orthorhombic beryllium silicon nitride
functional: r2SCAN
bulk modulus: 236 GPa

chalcopyrite manganese germanium diphosphide
functional: OFR2
remark: in its own antiferromagnetic order
magnetic moment: 0.00 μB per atom

Sr2(VO)3(SeO3)5 (Pnma)
functional: PBE0
spin moment of V: 0.70 μB

Na<sub>2</sub>W<sub>2</sub>O<sub>7</sub> (sodium ditungstate) (Cmce)
functional: B3LYP
volume: 15.0 Å³ per atom
measured: volume 14.36 Å³/atom (diffraction)

BiO(IO3) (Pca21)
functional: rev-vdW-DF2
lattice constant a: 5.650 Å
lattice constant b: 11.072 Å
lattice constant c: 5.730 Å
measured: a = 5.658, b = 11.039, c = 5.748 Å (296 K, diffraction, on the paper's own axes)

TiOBr (titanium oxybromide) (Pmmn)
functional: rev-vdW-DF2
formation energy: -2.25 eV per atom

delta′-Al<sub>3</sub>Li
functional: revPBE+D3
formation energy: -0.10 eV per atom

zinc-blende GaSb (F-43m)
functional: r²SCAN+rVV10
formation energy: -0.21 eV per atom
measured: formation enthalpy -41.8 kJ/mol, or -0.217 eV/atom (298 K)